## ZrGe [Fm-3m]
r2SCAN results
V/N: 20 Å³/atom

## SrSnSe₂ [P2₁/m]
r2SCAN+rVV10 results
V/N: 29 Å³/atom

## SrPb₃O₆ [R3]
r2SCAN results
V/N: 15 Å³/atom

## Tl9SbTe3S3 [P1]
r2SCAN+rVV10 results
V/N: 31 Å³/atom

## hexagonal lithium peroxide
r2SCAN+rVV10 results
V/N: 8 Å³/atom
measured: volume 8.47 Å³/atom (diffraction)

## SrCuSi3 [I4mm]
r2SCAN results
V/N: 18 Å³/atom

## BaSbF [Imm2]
rev-vdW-DF2 results
V/N: 29 Å³/atom

## SrTl₃ [Fm3̄m]
PBEsol results
V/N: 29 Å³/atom

## SnP2S6 [R3]
r2SCAN results
V/N: 24 Å³/atom

## Cs2PbO3 [Cmcm]
HSE06 results
V/N: 23 Å³/atom

## BaAg₇O₈ [Pm3̄]
r2SCAN results
V/N: 14 Å³/atom

## Na2BeH4 [P21/m]
r2SCAN results
V/N: 12 Å³/atom

## KMg(CO3)F [P-6]
r2SCAN results
V/N: 13 Å³/atom

## AcBiTe [P2₁/m]
r2SCAN+rVV10 results
V/N: 35 Å³/atom

## lead(II) oxide (PbO) [P2₁3]
r2SCAN results
V/N: 20 Å³/atom
measured: PbO (P4/nmm): volume 19.88 Å³/atom (300 K, diffraction)

## Rb₂NaAs [P6₃/mmc]
r2SCAN+rVV10 results
V/N: 35 Å³/atom